Simulation summary

When Ba2Mn3Fe12Ga2 (R-3m) is calculated with DFT (PBE), the net magnetization is 1.4 Bohr magnetons per atom. We ran PBE+D3 on rhombohedral Sb and found that its volume is 31 Å³ per atom. When Sb (R-3m) is measured, the volume is 30.14 Å³/atom (diffraction).